When the (11-20) surface of Sn2Pb3Si3 (P3m1) (4.4 Å film) is calculated with PBE, the vacuum work function is 4.04 eV.
When a neutral La vacancy (site 1 of 3) in La3YO6 (P3m1) (30-atom cell) is calculated with PBE, the mean outward relaxation of the nearest neighbours around the defect is 0.378 Å and the displacement d$_{max}$ of the most displaced host atom is 0.944 Å.
When a (001)-oriented cubic zirconium(III) nitride surface (13.7 Å thick) is calculated with PBEsol, the DOS near E$_F$ (about ±0.2 eV) is 0.297 states/eV per atom.
We ran PBEsol on the (100) facet of yttrium orthotantalate (YTaO$_4$) (I-4m2, tetragonal) (8.0 Å thick) and found that its ionization energy is 6.61 eV.
We ran LDA on ordered Si$_{0.5}$Ge$_{0.5}$ (Iba2, orthorhombic) and found that its volume is 18.8 Å³ per atom.
We ran PBE on fcc copper and found that its volume is 12.0 Å³ per atom. Experimentally, it has a volume of 11.81 Å³/atom (diffraction).
When Al$_2$Ba$_3$Si$_2$ (Immm, orthorhombic) is calculated with r2SCAN, the DOS near E$_F$ (about ±0.2 eV) is 0.410 states/eV per atom.
We ran SCAN on a hafnium atom occupying a tantalum lattice site (site 1 of 2) in Ta$_2$LuYO$_8$ (C2, monoclinic) (sublattice concentration 1/4) and found that its net μ$_{spin}$ per cell is 1 Bohr magnetons and its largest local spin magnetic moment μ$_{spin}$ is 0.229 Bohr magnetons.
When ordered InBr$_{0.5}$I$_{0.5}$ (Amm2, orthorhombic) is calculated with LDA, the transverse elastic wave velocity in the polycrystal is 1.388 km s⁻¹ and the θ$_D$ from elastic constants is 146.4 K.
When a neutral O vacancy (site 8 of 8) in ZrTi3O8 (Pm) (24-atom cell, from the pure elements) is calculated with r2SCAN, the formation energy is 5.53 eV.
When a (11-20)-oriented B$_4$N$_3$P surface (P3m1, trigonal) (5.4 Å thick) is calculated with r2SCAN, the calculated direct band gap is 1.338 eV.
When Fe substituting for Ag in Ag (Fm-3m) (12.5% Fe) is calculated with r2SCAN (remark: doubtful), the DOS near E$_F$ (about ±0.4 eV) is 0.623 states/eV per atom and the electron spin polarization in an energy window around E$_F$ is -54.61 %.
We ran LDA on an aluminum atom occupying a silicon lattice site (site 1 of 4) in NiPtCo$_2$Si$_4$ (Pm, monoclinic) (25% Al substitution) and found that its DOS near E$_F$ (about ±0.4 eV) is 0.419 states/eV per atom.
When a (11-20)-oriented ordered In$_{0.2}$Ga$_{0.8}$Sb surface (R3m, rhombohedral) (6.6 Å thick) is calculated with PBEsol (remark: doubtful), the vacuum work function is 4.60 eV.
We ran PBEsol on a (11-20)-oriented α-ditantalum carbide surface (6.2 Å thick) and found that its average distance from each atom to its closest neighbor is 2.114 Å, its separation of the film's two opposite outermost atomic planes is 4.564 Å and its closest atom–atom distance is 2.088 Å.
When the (11-20) surface of wurtzite AlAs (P63mc) (8.1 Å film) is calculated with PBE0@PBE, the ionization energy is 6.27 eV. In the lab, AlAs (F-43m) shows an ionisation energy of 6 eV.